| compound | space group | case | method | remark | result | lab value |
|---|---|---|---|---|---|---|
| monoclinic C₄Cl₆Ge₂O₄Ru | P2₁/c | at 1 GPa | optPBE-vdW | - | calculated minimum vertical band gap 3.201 eV | - |
| monoclinic BiNbO₄ | P2/c | - | hybrid DFT (HSE06) | - | calculated minimum vertical band gap 3.336 eV | BiNbO4 (P-1): optical gap 3.36 eV (at an unstated temperature, by diffuse reflectance, on a polycrystal) |
| Ba2C3 | Pnnm | - | revTPSS | - | calculated minimum vertical band gap 1.037 eV | - |
| Ge3Si3N8 | C2 | - | evGW@r2SCAN | - | calculated minimum vertical band gap 5.575 eV | - |
| ZrTiPd2Si2 | R3m | +1.6% biaxial strain in the (11-20) plane | hybrid DFT (HSE06) | - | calculated minimum vertical band gap 1.603 eV; median of the energy distribution of optical transitions 3.449 eV; strain energy per atom 7.052 meV atom⁻¹; average in-plane stress (tensile positive) 4.127 GPa | - |
| ilmenite-type ZnGeO₃ | - | +3% shear strain between [1-100] and [0001] | hybrid DFT (HSE06) | - | calculated minimum vertical band gap 4.596 eV; strain energy per atom 0.907 meV atom⁻¹; shearing stress 0.925 GPa | - |
| H2TeNF5 | P21 | - | r2SCAN+D3(BJ) | - | calculated minimum vertical band gap 3.543 eV | - |
| Cd2MgSSe2 | P-3m1 | - | HSE12s | - | calculated minimum vertical band gap 2.090 eV; median of the energy distribution of optical transitions 5.734 eV | - |
| trigonal Mg₃N₂ | P3̄m1 | - | B3PW91 | - | calculated minimum vertical band gap 3.204 eV | Mg3N2 (anti-bixbyite, Ia-3): band gap 2.8 eV |
| tetragonal Cd₂Hg₂ZnSe₅ | I4̄m2 | +1% uniaxial strain along [001] | hybrid DFT (HSE06) | - | calculated minimum vertical band gap 0.763 eV; strain energy per atom 0.244 meV atom⁻¹; stress along the uniaxial loading direction (positive for tension) 0.306 GPa | - |
| tetragonal Co₂WSi₃ | P4̄m2 | +1.6% biaxial strain in the (001) plane, other dimensions held | r2SCANh | - | calculated minimum vertical band gap 1.095 eV | - |
| Rb2GeBr2I2 | I4/mmm | -2% biaxial strain in the (001) plane | hybrid DFT (HSE06) | - | calculated minimum vertical band gap 1.575 eV; directionally averaged hole effective mass (harmonic mean) 0.152 m_e; strain energy per atom 4.542 meV atom⁻¹; average in-plane stress (tensile positive) -0.940 GPa | - |
| GeSc2S4 | C2/m | on the lattice of GeIn2S4 | hybrid DFT (HSE06) | - | calculated minimum vertical band gap 1.968 eV | - |
| As2S2Se | R3m | - | HSE06+D3 | - | calculated minimum vertical band gap 1.244 eV | - |
| monoclinic PbC₂O₄ | C2/c | +0.8% biaxial strain in the (010) plane | OFR2 | - | calculated minimum vertical band gap 2.950 eV | - |
| orthorhombic CuAg₃Mo₂Te₈ | F222 | - | CAM-B3LYP | - | calculated minimum vertical band gap 2.868 eV | - |
| GeSiO4 | I41md | - | hybrid DFT (HSE06) | - | calculated minimum vertical band gap 5.290 eV | - |
| tetragonal AuAlSe₂ | I4̄2d | on the lattice of AgAlSe2 | hybrid DFT (HSE06) | - | calculated minimum vertical band gap 1.108 eV; directionally averaged hole effective mass (harmonic mean) 0.356 m_e | - |
| Cs2RbAsF6 | Fm-3m | - | hybrid DFT (HSE06) | - | calculated minimum vertical band gap 5.861 eV | - |
| triclinic InSeO₃H | P1̄ | - | MGGAC | - | calculated minimum vertical band gap 3.314 eV | - |
| orthorhombic BaLaCuS₂Te | Cmcm | - | SCAN0 | - | calculated minimum vertical band gap 2.475 eV | - |
| wurtzite-derived BeSiN₂ | - | -0.5% biaxial strain in the (010) plane | DFT (PBEsol) | - | calculated minimum vertical band gap 5.113 eV | - |
| Bi6O8S | R-3 | - | GW (G₀W₀@HSE06) | - | calculated minimum vertical band gap 3.453 eV; median of the energy distribution of optical transitions 6.389 eV | - |
| monoclinic BaAs₂O₆ | C2/c | -0.75% uniaxial strain along [001] | hybrid DFT (HSE06) | - | calculated minimum vertical band gap 5.057 eV; strain energy per atom 0.412 meV atom⁻¹; stress along the uniaxial loading direction (positive for tension) -1.105 GPa | - |
| Cu4ZnCdSi2S4Se4 | P1 | -1% uniaxial strain along [010] | DFT (PBEsol) | - | calculated minimum vertical band gap 0.713 eV | - |
| orthorhombic N₂O | Pnma | +3.38% shear strain between [001] and [100] | mTASK | - | calculated minimum vertical band gap 7.763 eV | - |
| CdGe2O5 | P-1 | - | hybrid DFT (HSE06) | - | calculated minimum vertical band gap 3.705 eV | - |
| hexagonal SrLiP | P6₃/mmc | on the lattice of SrLiAs | r2SCAN0 | - | calculated minimum vertical band gap 3.088 eV | - |
| monoclinic SrCaSnPbTe₄ | P2/m | +3% uniaxial strain along [010] | MVS | - | calculated minimum vertical band gap 1.810 eV | - |
| BaPdCl6 | R-3m | - | M05-2X | doubtful: the run may have ended in a false, metastable or unconverged electronic or spin state | calculated minimum vertical band gap 4.386 eV | - |
| SrCaS2O8 | R-3 | +0.8% uniaxial strain along [0001] | DFT (PBEsol) | - | calculated minimum vertical band gap 6.062 eV | - |
| monoclinic Ga₅AlP₂Sb₄ | C2 | -1.6% biaxial strain in the (001) plane | hybrid DFT (HSE06) | - | calculated minimum vertical band gap 1.277 eV | - |